Calculated properties

ZnSiN2 (space group R3m, #160) by rVV10 => theoretical widest gap near the Fermi level 0.520 eV, theoretical gap between filled and empty levels 0.520 eV
tetragonal LaVO4 (space group I41/amd), Ce substituting for V, 1 in 6 by HSE => theoretical widest gap near the Fermi level 2.987 eV, theoretical gap between filled and empty levels 0.000 eV [measured: undoped LaVO4 (monoclinic monazite, P21/c): band gap = 3.5 eV (powder)]
Al7P3As4 (space group R3m, #160), neutral vacant aluminum site (site 1 of 7), 56-atom cell, from the pure elements by BEEF-vdW (remark: doubtful: it includes the strain energy of another functional's geometry) => defect formation energy 3.8 eV
RhRu (space group P-3m1, #164) by vdW-DF2 => density of states within about 0.2 eV of the Fermi level 1.074 states/eV per atom, mean Fermi velocity 4.415 10⁵ m/s
BiGaO4 (space group Cmmm, #65) by GGA-PBEsol => lowest optical phonon at the zone centre (negative if imaginary) 83.43 cm⁻¹
Pt2SSeTe2 (space group P-3m1) by MS1 => density of states within about 0.4 eV of the Fermi level 0.396 states/eV per atom
Zn3Pt (space group Pm-3m, #221), substitutional copper impurity at the platinum site, 1 in 8 by r²SCAN => lattice constant a 3.813 Å, mean distance from the doped site to its 12 nearest neighbours 2.675 Å, change in volume per atom -0.616 %
SnZnAu2Sr (space group I-4m2, #119), neutral vacant tin site, 25-atom cell by GGA-PBEsol => density of states within about 0.4 eV of the Fermi level 0.458 states/eV per atom
AuSn2Bi (space group R-3m), (11-20) surface, 4.2 Å film by rMS-RPBEl (remark: doubtful) => density of states within about 0.2 eV of the Fermi level 0.436 states/eV per atom
Y3Ru2Zn (space group P4/mmm), (101) surface, 12.9 Å film by GGA-PBEsol => surface energy 1.7 J/m²
Ir2HfSc2 (space group P-3m1, #164), neutral hafnium-on-iridium antisite, 45-atom cell, from the pure elements by GGA-PBEsol => defect formation energy 4.4 eV
antiperovskite SnY3C by HSE => density of states within about 0.4 eV of the Fermi level 0.380 states/eV per atom
BiCuSF2 (space group Cmcm, #63) by HSE => volume 18 Å³ per atom
chalcopyrite GaCuS2, substitutional titanium impurity at the gallium site, 25% Ti by DD-PBE0 => theoretical widest gap near the Fermi level 1.144 eV, theoretical gap between filled and empty levels 1.144 eV, net spin moment of the cell 1 μB, largest spin moment on one atom 0.801 μB [measured: undoped GaCuS2 (I-42d): band gap = 2.33 eV]
CuSrGe(11-20) surface (space group P6_3/mmc, #194), 6.2 Å film by r2SCAN+SOC => work function 3.2 eV
PbSn2S2Se (space group P21), neutral Sn vacancy, 24-atom cell, from the pure elements by r²SCAN (remark: doubtful: it includes the strain energy of another functional's geometry) => defect formation energy 0.5 eV
Ta2Hf3S6Se4 (space group Cm, #8) by r2SCAN+D3(BJ) => mean distance from Ta to its 6 nearest neighbours 2.540 Å
Mo4W3HfN8 (space group Pm, #6) by PET-OMAD-S (machine-learned potential) => energy of formation -0.7 eV per atom
HfTiN2 (space group I41/amd), (001) surface, 6.5 Å film by GGA-PBEsol => work function 2.5 eV
zinc-blende InP (space group F-43m), Mo substituting for In, 1 in 16 by r²SCAN (remark: doubtful: the run may have ended in a false, metastable or unconverged electronic or spin state) => substitution energy 2.1 eV
GaTa2C MAX phase, substitutional chromium impurity at the tantalum site, 1 in 16 by PET-OMat-S (machine-learned potential) => substitution energy 1.0 eV
AlNb14B13 (space group C2, #5) by HSE => density of states within about 0.4 eV of the Fermi level 0.205 states/eV per atom
MoHf2Si2 (space group P4/mbm, #127) by HSE => volume 17 Å³ per atom
PbSe (space group P63/mmc), (11-20) surface, 8.4 Å film by HSE => theoretical smallest direct gap 1.507 eV [measured: bulk PbSe (rocksalt, Fm-3m): smallest direct gap = 0.29 eV (300 K)]